Simulation summary

Task: estimate the DFT-PBEsol result for trigonal VWSb2 [P-3m1].
Answer: net magnetization 0.3 μB per atom

Q: What does DFT (LDA) give for orthorhombic ordered CrP0.5As0.5 [Pmn21] (uniaxial strain ε = +3% along [010])?
A: The net magnetization is 0.4 μB per atom.

Task: estimate the DFT-PBEsol result for monoclinic Li3Cu4NbO8 [C2/m] (uniaxial strain ε = +2.4% along [001]).
Answer: net magnetization 0.1 μB per atom

Task: estimate the DFT-r2SCAN result for orthorhombic Sr2Mn2O5 [Pbam].
Answer: net magnetization 0.9 μB per atom

Q: What does AM05 give for monoclinic MnFe3Ni4 [P2/m] ((001)-plane biaxial strain: +1.5%)?
A: The net magnetization is 1.5 μB per atom.

Q: What does DFT-PBEsol give for tetragonal Nd2NiO4 [I4/mmm] ((110)-plane biaxial strain: +2%)?
A: The net magnetization is 0.8 μB per atom.

Q: What does r²SCAN+rVV10 give for tetragonal LaMnPS [P4/nmm]?
A: The net magnetization is 0.5 μB per atom.

Task: estimate the DFT-PBEsol result for hexagonal CuFe [P-6m2] ((10-10)-plane biaxial strain: -1%).
Answer: net magnetization 1.2 μB per atom
In the lab, unstrained CuFe (alloy, Fm-3m) shows a saturation moment per atom of 1.162 μB (0 K, saturation magnetization).

Q: What does PBE+U give for HoB2 [P6/mmm] (+1% biaxial strain in the (0001) plane)?
A: The net magnetization is 1.4 μB per atom.
Experimentally, unstrained HoB2 (P6/mmm) has a saturation moment per atom of 3.003 μB (single crystal, 2 K, SQUID magnetization at 5 T along the easy axis).

Q: What does DFT-PBE give for orthorhombic VFeNi6 [Cmmm]?
A: The net magnetization is 0.6 μB per atom.

Task: estimate the DFT-PBEsol result for rhombohedral Fe2RuNi [R-3m].
Answer: net magnetization 1.2 μB per atom

Q: What does DFT-PBEsol give for B2 TiCu [Pm-3m] (P4/mmm symmetry prior to optimization) (remark: doubtful: the run may have ended in a false, metastable or unconverged electronic or spin state)?
A: The net magnetization is 0.0 μB per atom.

Q: What does RPBE give for MnFePdPt [Pmm2] (on the lattice of MnFePdNi)?
A: The net magnetization is 1.9 μB per atom.

Task: estimate the DFT-PBE result for VWO5 [I4mm] (on the lattice of HfWO5).
Answer: net magnetization 0.1 μB per atom

Q: What does DFT-PBE give for tetragonal ScCo4Si2 [P42/mnm]?
A: The net magnetization is 0.0 μB per atom.

Q: What does DFT-PBE give for cubic CoZrF6 [Fm-3m]?
A: The net magnetization is 0.4 μB per atom.